β-magnesium silver antimonide (+2.25% equibiaxial strain in (100), other strain components zero) was studied in optB88-vdW, where its calculated E_gap equals 0.00 eV. In experiments on unstrained MgAgSb (I-4c2), the band gap is 0.16 eV (estimate from experiment). Within Stillinger-Weber (force field), cubic cadmium monosulfide (F-43m, No. 216) (uniaxial [001] strain of -2%) is found to have a mean atomic volume of 24.6 Å^3/atom. In the lab, unstrained CdS (F-43m) shows a volume of 24.81 Å³/atom (diffraction). Within HSE, Hf2IrPd (I4/mmm, No. 139) is found to have a mean atomic volume of 17.8 Å^3/atom. Within r²SCAN+D3(BJ), Ga7P2As4Sb (R3m) is found to have a mean atomic volume of 22.5 Å^3/atom.